First-principles data

compound  symmetry  system  functional  volume per atom [Å^3/atom]  measured
IrGa4Al  I4/mcm  -  PET-MAD-S 1.6 (machine-learned potential)  16.5  -
PtSnU  P6̄2m, no. 189  -  PET-OMat-S (machine-learned potential)  22.2  PtSnU (F-43m): volume 24.14 Å³/atom (diffraction)
rhombohedral BaO₃Ti  -  -  MACE-MPA-0 (machine-learned potential)  13.5  volume 12.84 Å³/atom (diffraction)
Al₄P₃Sb  P4̄m2, no. 115  -  GFN1-xTB (tight binding)  22.2  -
Al4SnSiTe2  I-4  +1% biaxial strain in the (001) plane  DFT-r2SCAN  28.6  -
AlNi₉Sn₂  P4/mmm, no. 123  -  DFT-r2SCAN  12.0  -
Re₂S₂Se₂Te₂W  P3m1, no. 156  -  r2SCAN+rVV10  21.2  -
Sn7Si  Cm  -  PET-OMAD-S (machine-learned potential)  32.6  -
O₈Ti₃W  Immm, no. 71  -  PET-OMat-S (machine-learned potential)  11.1  -
PbSSeZn  P6₃mc, no. 186  -  DFT-PBEsol  27.7  -
Al₃Ga₂NSb₄  R3m, no. 160  -  DFT-r2SCAN  25.3  -
BS  Fmm2, no. 42  -  HSE06+D3  13.9  -
HfNiSi₄Zr₂  Pm, no. 6  -  MACE-MPA-0 (machine-learned potential)  16.3  -
BaSiTe3  C2/m  -  DFT-r2SCAN  36.6  -
AlAu₂Mn  Pmmm, no. 47  -  DFT-r2SCAN  16.2  -
CoNi₃Ru₆  P4mm, no. 99  -1.2% (001) biaxial strain  PET-OMat-S (machine-learned potential)  12.5  -
Ti4Ru2NiAl9  P4mm  -  PET-OMat-S (machine-learned potential)  15.0  -
GePd₄Pt₄Si₃  I4mm, no. 107  -  PET-OMat-S (machine-learned potential)  15.6  -
As₃Ga₃InSb  R3m, no. 160  -  GFN1-xTB (tight binding)  25.6  -
SiCl4  I-43m  -  PET-OMat-S+D3(BJ) (machine-learned potential)  33.5  -
ScGaInYN4  Pm  -  LAK  15.3  -
AsOF  P21  +1% biaxial strain in the (010) plane  rev-vdW-DF2  16.7  -
Cu₂La₂Se₅  P4₂/m, no. 84  -  MACE-MPA-0 (machine-learned potential)  25.2  -
Co₄Nb₅W  P4/mmm, no. 123  -  DFT-HSE06  14.4  -